Q: What does DFT-PBEsol give for rock-salt AlSb in Fm-3m?
A: The mean atomic volume is 23.1 Å^3/atom.
In experiments on AlSb (F-43m), the volume is 28.86 Å³/atom (diffraction).

Q: What does DFT-PBE give for Pb1 Se1 Sn1 Te1 in R3m?
A: The mean atomic volume is 31.3 Å^3/atom.

Q: What does DFT-PBE give for Al1 N1 O4 in P3121?
A: The mean atomic volume is 10.2 Å^3/atom.

Task: estimate the DFT-PBEsol result for Al2 Ge3 N8 Zn3 in Pm ([100] axis strained uniaxially by -1.6%).
Answer: mean atomic volume 11.4 Å^3/atom